DFT results

GGA-PBEsol run on Hf4GeSiN8 (space group C2/m) finished: hole eff. mass (directional harmonic avg.) = 0.576 m₀
GGA-PBE run on Cr2I2ClBr3, two-dimensional crystal finished: hole eff. mass (directional harmonic avg.) = 5.880 m₀, maximum local spin moment = 2.794 Bohr magnetons
GGA-PBEsol run on ordered Cd0.75Zn0.25Se (space group Cm) finished: hole eff. mass (directional harmonic avg.) = 0.174 m₀, G_Hill = 17.56 GPa, isotropic Young's modulus in the Voigt–Reuss–Hill (VRH) scheme = 47.45 GPa, Hill-averaged Poisson ratio = 0.351, vL (polycrystal) = 3.703 km/s
GGA-PBE run on SnGe2O6 (space group C2) (remark: doubtful) finished: hole eff. mass (directional harmonic avg.) = 5.087 m₀
GGA-PBE run on Ca4AsSbO (space group I4mm) finished: hole eff. mass (directional harmonic avg.) = 0.301 m₀
r²SCAN run on ordered GeS0.2Te0.8 (space group Cm) finished: hole eff. mass (directional harmonic avg.) = 0.056 m₀
GLLB-SC run on orthorhombic GeS (space group Pnma) finished: hole eff. mass (directional harmonic avg.) = 0.507 m₀ [expt.: hole mass 1.59 m_e (orthorhombic layered, along b, 77 K, ARPES)]
TPSS run on ordered ZnSe0.5Te0.5 (space group P3m1) finished: hole eff. mass (directional harmonic avg.) = 0.234 m₀
PBE+D3(BJ) run on PbSiCS (space group R3m), two-dimensional crystal, 1 layer finished: hole eff. mass (directional harmonic avg.) = 0.451 m₀
GGA-PBEsol run on ZrSn2GeO8 (space group I-4) (remark: doubtful) finished: hole eff. mass (directional harmonic avg.) = 2.857 m₀
vdW-DF-cx run on Sc2Te3 (space group R-3m), two-dimensional crystal, 3 layers finished: hole eff. mass (directional harmonic avg.) = 0.163 m₀
PBEsol+D3(BJ) run on SnSSe (space group C2/m), sheet, 2 layers (remark: doubtful) finished: hole eff. mass (directional harmonic avg.) = 0.423 m₀
PBE+D3(BJ) run on Hf2ZrTiN4Br4 (space group Fmm2) (remark: doubtful) finished: hole eff. mass (directional harmonic avg.) = 0.537 m₀
PBE+D3(BJ) run on Sb2Se3 (space group Pnma) finished: hole eff. mass (directional harmonic avg.) = 0.422 m₀
DFT-LDA run on Al3P2As (space group P3m1) finished: hole eff. mass (directional harmonic avg.) = 0.302 m₀
PBE+D3(BJ) run on TeSe3O12 (space group P-1) finished: hole eff. mass (directional harmonic avg.) = 2.676 m₀